DFT results

BaPtSb [P-6m2, #187] by RPBE => calculated VBM–CBM gap 0.00 eV [lab value: band gap = 0 eV (a metal, no gap)]
InN3ScY [P-3m1, #164], under biaxial strain of +0.75% in the (0001) plane by DFT-PBE => lattice parameter a 3.372 Å, unit-cell parameter c 16.13 Å, calculated density 6.078 g/cc, mean nearest-neighbor separation 2.355 Å, distance from indium to the closest atom in its first coordination shell 2.372 Å, longest In bond length in the first coordination shell 2.372 Å
FeLiNbO4 [Imma, #74] by optB88-vdW (remark: doubtful: the run may have ended in a false, metastable or unconverged electronic or spin state) => total magnetic moment per atom 0.23 μB/atom
N2NbTa [Imm2, #44] by SevenNet-l3i5 (machine-learned potential) => total energy with respect to the P-6m2 configuration with 25% unlike-atom pairs -2.668 meV per atom
Ge2Hf2IP [P4mm, #99], in the unit cell of Hf2Si2PI by DFT-PBE => elastic stiffness coefficient c44 39.30 GPa
1T-tin diselenide [P-3m1, #164], under biaxial strain of +1% in the (0001) plane by r2SCAN+rVV10 => ΔE vs. the undeformed cell 1.986 meV per atom, average in-plane normal stress (+ tensile, − compressive) 1.230 GPa
TaVCSi [R3m] by DFT-PBEsol => near-Fermi-level density of states (DOS, window half-width ≈ 0.2 eV) 0.902 states/eV per atom
GeNi2Si [Pmn2_1, #31], under biaxial strain of -2% in the (010) plane by DFT-PBEsol => near-Fermi-level density of states (DOS, window half-width ≈ 0.2 eV) 0.264 states/eV per atom, ΔE vs. the undeformed cell 7.478 meV per atom, average in-plane normal stress (+ tensile, − compressive) -4.146 GPa
LuO7Si2Y [C2, #5], at p = 1.5 GPa by DFT-PBEsol => lattice parameter a 6.789 Å, b lattice parameter 8.848 Å, unit-cell parameter c 4.721 Å, calculated density 5.168 g/cc, mean nearest-neighbor separation 1.738 Å, distance from oxygen to the closest atom in its first coordination shell 1.629 Å
pyrite-type PtP2 [Pa-3] by DFT-PBEsol => lowest zone-centre optic mode frequency (negative when imaginary) 126.3 1/cm
S7SeW4 [Cm, #8], under biaxial strain of -1.6% in the (100) plane by GFN1-xTB (tight binding) => calculated direct band gap 1.812 eV
LiRuSn4 [I4/mcm, #140] by SevenNet-l3i5 (machine-learned potential) => formation energy per atom -0.25 eV per atom
Sn3SiO8 [Cmmm] by DFT-HSE06 => calculated direct band gap 3.086 eV
tin disulfide [I4/m, #87], -0.75% axial strain in the [001] direction by DFT (LDA) => V/N 26.4 Å³/atom
IrNbO8Ru2 [Imm2, #44], at p = 2.5 GPa by r2SCAN+D3(BJ)-ATM => V/N 10.7 Å³/atom
ZrSSe, sheet by DFT-r2SCAN => formation energy per atom -1.70 eV per atom